Computed values

When bulk MgO (Fm-3m) is measured, the band gap is 7.8 eV. PBEsol predicts that the (10-10) surface of wurtzite MgO [P63mc] (8.6 Å film) has a calculated smallest direct gap of 3.010 eV. PBE gives tetragonal Sr$_{2}$ZrTiO$_{6}$(100) [I4/m, No. 87] (thickness t = 8.4 Å) a calculated smallest direct gap of 2.986 eV. r2SCAN+D3(BJ) predicts that rhombohedral Al$_{2}$CS(11-20) [R3m, No. 160] (thickness t = 10.4 Å) has a calculated smallest direct gap of 1.276 eV. PBEsol gives the (110) surface of SiGeO4 [C2221] (15.0 Å film) a calculated smallest direct gap of 4.067 eV. PBEsol gives rhombohedral CsICl$_{2}$(11-20) [R-3m, No. 166] (thickness t = 12.0 Å) a calculated smallest direct gap of 2.331 eV. HSE06 gives monoclinic Mg$_{2}$CdZnO$_{4}$(010) [Cm, No. 8] (thickness t = 5.1 Å) a calculated smallest direct gap of 3.191 eV. r2SCAN predicts that cubic CaMgGe(110) [F-43m, No. 216] (thickness t = 9.6 Å) has a calculated smallest direct gap of 1.061 eV. HSE06 predicts that tetragonal SnSi$_{2}$Ge$_{3}$(100) [I-4m2, No. 119] (d$_{slab}$ = 6.1 Å, hydrogen termination) has a calculated smallest direct gap of 1.748 eV. Measurements on bulk Sn3N4 (γ, spinel, Fd-3m) find a band gap of 1.6 eV (direct, approximate). PBE gives β-Sn$_{3}$N$_{4}$(0001) [P6$_{3}$/m, No. 176] (thickness t = 8.6 Å) (remark: doubtful: the gap is so narrow that the bands may be crossed or inverted) a calculated smallest direct gap of 0.045 eV. r2SCAN gives a two-dimensional crystal of monoclinic LiGaCl$_{4}$ [C2/m, No. 12] (3L) a calculated smallest direct gap of 3.855 eV. Measurements on CdTe (P63mc) find a band gap of 1.47 eV (film, UV-Vis absorption). PBEsol+D3(BJ) predicts that wurtzite CdTe(11-20) [P6$_{3}$mc, No. 186] (thickness t = 7.0 Å) has a calculated smallest direct gap of 2.062 eV. LDA predicts that tetragonal ordered Si$_{0.5}$Ge$_{0.5}$C(100) [P-4m2, No. 115] (d$_{slab}$ = 4.7 Å, hydrogen termination) has a calculated smallest direct gap of 2.787 eV. rev-vdW-DF2 gives a two-dimensional crystal of 3R-MoS$_{2}$ (3L) a calculated smallest direct gap of 1.611 eV. PBE+rVV10L predicts that a sheet of WMoS3Se [Cm] (1 layer) has a calculated smallest direct gap of 1.710 eV. PBEsol predicts that rhombohedral YCoO$_{3}$(11-20) [R-3c, No. 167] (thickness t = 5.3 Å) (remark: doubtful: the gap is so narrow that the bands may be crossed or inverted) has a calculated smallest direct gap of 0.137 eV. Experiment gives bulk BiSbSe2Te (alloy, R-3m) a band gap of 0.16 eV (300 K, onset of infrared transmittance). HSE06 gives a two-dimensional crystal of rhombohedral BiSbSe$_{2}$Te [R3m, No. 160] (number of layers: 1) a calculated smallest direct gap of 1.739 eV.